Computed values

DFT (PBE) predicts that ordered W$_{0.5}$Mo$_{0.5}$Ge$_{0.75}$Si$_{1.25}$ [Pm] (+3% uniaxial strain along [010]) (remark: doubtful: the average over energy may be far from the value at the Fermi level itself, and can even change the other way) has an electronic density of states near the Fermi level (within about 0.4 eV) of 0.164 states/eV per atom.
PET-OMat-S (machine-learned potential) gives the potassium manganese oxide K$_2$Mn$_2$O$_3$ [P2$_1$/c] (-1.5% biaxial strain in the (100) plane) an average volume per atom of 16.8 A^3/atom.
DFT-LDA gives ordered Mg$_{0.5}$Zn$_{0.5}$O [Cm] (+0.75% uniaxial strain along [100]) a m$_h$* (harmonic average over directions) of 0.805 m_0, an E$_{strain}$ of 0.238 meV atom⁻¹ and a uniaxial stress σ (positive in tension) of 0.926 GPa.
DFT (r2SCAN) predicts that α-zirconium has an average volume per atom of 23.5 A^3/atom. Experiment gives it a volume of 23.28 Å³/atom (diffraction).
DFT (r2SCAN) predicts that the scandium tantalum indium arsenide ScTaIn$_2$As$_2$ [F222] (+2.25% biaxial strain in the (001) plane) has an electronic density of states near the Fermi level (within about 0.2 eV) of 0.455 states/eV per atom.
DFT (PBEsol) gives NbWMo2 [Pm] a computed energy band gap of 0.00 eV.
PBE+D3(BJ) predicts that ordered W$_{0.5}$Mo$_{0.5}$SeTe [P$\bar{6}$m2] has a bulk modulus of 54 GPa.
DFT (PBEsol) gives ordered In$_{0.75}$Al$_{0.25}$P$_{0.5}$As$_{0.5}$ [Pm] a heat of formation of -0.25 eV/atom.
TPSS gives a sheet of AuBr (+6% uniaxial strain in its plane, at right angles to a shortest lattice vector, other dimensions held) a conduction band minimum below the vacuum level of 3.19 eV.
DFT (PBE) gives VMo$_3$Ge$_4$Si$_4$ [Imm2] (-1.2% biaxial strain in the (001) plane) a maximum distance from Si to its first-shell neighbors of 2.804 angstrom and a lattice strain Δd/d$_0$ of the (001) planes of 0.574 %.
revPBE gives GaAl3N4 [P-43m] a lowest ω$_{opt}$(Γ) (< 0 if imaginary) of 238.3 cm^-1.
DFT (PBE) gives ScNi6C2Te2 [Pm] an electronic density of states near the Fermi level (within about 0.4 eV) of 0.567 states/eV per atom.
DFT (r2SCAN) gives ordered HfSi$_{0.5}$Ge$_{0.5}$Te$_4$ [Pmmm] an average volume per atom of 31.4 A^3/atom.
GFN1-xTB (tight binding) predicts that SnSi$_5$C$_6$ [Pm] has a m$_h$* (harmonic average over directions) of 0.894 m_0, a shear modulus (VRH average) of 124.2 GPa and an E$_{Hill}$ of 307.8 GPa.
rSCAN gives LiCaP [P-62m] (+2% biaxial strain in the (0001) plane, other dimensions held) a m$_h$* (harmonic average over directions) of 0.356 m_0.
PET-OMat-S (machine-learned potential) predicts that In$_6$AsSb$_5$ [P$\bar{4}$m2] has a bulk modulus of 40 GPa.
PET-MAD-S 1.6 (machine-learned potential) predicts that Na3AsP2H18 [P-3m1] (-0.75% biaxial strain in the (10-10) plane) has an average volume per atom of 9.1 A^3/atom.
rSCAN gives CdHfCl6 [R-3m] a computed smallest valence-to-conduction band gap at the same k-point of 4.313 eV.
DFT (PBE) predicts that the lead niobium oxide PbNbO$_3$ [Pm$\bar{3}$m] has a bulk modulus of 178 GPa.
DFT (PBEsol) predicts that the hafnium titanium niobium silicide HfTi$_2$NbSi$_8$ [Amm2] (+1.5% biaxial strain in the (001) plane) has an a-axis lattice constant of 7.289 angstrom, a b of 3.602 angstrom, a length of lattice vector c of 13.57 angstrom, a ρ$_{calc}$ of 5.516 g/cm^3, an average nearest-neighbour interatomic distance of 2.537 angstrom and a minimum first-shell distance around Hf of 2.678 angstrom.
DFT (PBE) gives the sodium bismuth zirconium oxide NaBiZr$_2$O$_6$ [P4/mmm] a computed smallest valence-to-conduction band gap at the same k-point of 2.405 eV.
DFT (PBEsol) predicts that intermetallic AlAg [R$\bar{3}$m] has an electronic density of states near the Fermi level (within about 0.2 eV) of 0.320 states/eV per atom and an average Fermi velocity of 10.07 10⁵ m/s.
DFT (r2SCAN) gives Al$_2$B$_3$N$_3$P$_2$ [Cm] (at 5 GPa) a m$_h$* (harmonic average over directions) of 0.433 m_0.
DFT (PBE) predicts that the magnesium copper oxide MgCu$_2$O$_3$ [Pmmn] (-3% biaxial strain in the (001) plane) has a computed energy band gap of 0.00 eV. Measurements on unstrained MgCu2O3 (Pmmn) find a band gap of 1.0 eV.